We ran r2SCAN on Hf2PtNiSi2 (R3m) (remark: doubtful) and found that its effective mass of electrons is 1.29 m_e.

When V_Mg^{0} in AlRh2Mg (Fm-3m) (32-atom supercell, elemental reference states) is calculated with MACE-MPA-0 (machine-learned potential), the E_form is 2.7 eV.

We ran SevenNet-0 (machine-learned potential) on Al2Ag2PtPdY6Mg6 (P-6) and found that its GH is 13.97 GPa, its aggregate Young's modulus Y (VRH) is 38.47 GPa, its elastic modulus C11 is 80.59 GPa, its elastic modulus C12 is 48.75 GPa, its elastic modulus C13 is 46.49 GPa and its elastic modulus C33 is 49.41 GPa.

We ran HISS on Pt_Y^{0} in Pt2YSrP2 (P-3m1) (periodic cell with 24 atoms) and found that its N(E) within ~0.4 eV of EF is 0.229 states/eV per atom.

We ran LDA on Al4NiCoRu2 (P4/mmm) and found that its N(E) within ~0.4 eV of EF is 0.316 states/eV per atom.

We ran r2SCAN on NiWTi2 (P4/mmm) and found that its average volume per atom is 15 Å^3/atom.

When Si substituting for Ga in LaRu2Ga3 (P6/mmm) (1 in 18) is calculated with PBEsol, the substitution energy is -0.4 eV.

When a neutral K vacancy in K2CuPbN6O12 (Fmmm) (44-atom cell) is calculated with r2SCAN, the N(E) within ~0.4 eV of EF is 0.111 states/eV per atom, the spin polarisation near the Fermi level is -79.61 %, the total spin moment ms of the cell is 3 Bohr magnetons and the largest single-site spin moment (m_max) is 0.634 Bohr magnetons.

When ordered HfS0.25Se0.75Te (Pm) is calculated with r2SCAN+D3(BJ), the N(E) within ~0.4 eV of EF is 0.123 states/eV per atom.

We ran MS1 on a neutral Ni-on-Zr antisite in ZrCrNi4 (F-43m) (24-atom cell) (remark: not the ground state) and found that its N(E) within ~0.4 eV of EF is 0.924 states/eV per atom, its spin polarisation near the Fermi level is -7.35 %, its total spin moment ms of the cell is 21.55 Bohr magnetons and its largest single-site spin moment (m_max) is 3.385 Bohr magnetons.

When V_Zn^{0} in ZnSr2O3 (Immm) (periodic cell with 30 atoms) is calculated with HSE06, the average outward relaxation of the first-neighbor shell around the defect is 0.202 Å and the maximum atomic displacement in the host lattice is 0.256 Å.

We ran HISS on the In2AgNi2(11-20) surface (P-3m1) (film thickness 8.6 Å) and found that its vacuum work function is 4.5 eV.

We ran r2SCAN on the (110) surface of FeRh2In (Fm-3m) (8.7 Å film) and found that its vacuum work function is 4.5 eV.

We ran PBEsol on MnTlSbI6 (P312) and found that its largest single-site spin moment (m_max) is 4.441 Bohr magnetons.

We ran r2SCAN on BiKS2 (P-3m1) and found that its average volume per atom is 28 Å^3/atom. As measured, BiKS2 (R-3m) has a volume of 27.18 Å³/atom (293 K, diffraction).

When NbO (Pm-3m) is calculated with r2SCAN, the a-axis lattice constant is 4.217 Å. Experiment gives it a = 4.211 Å (298 K).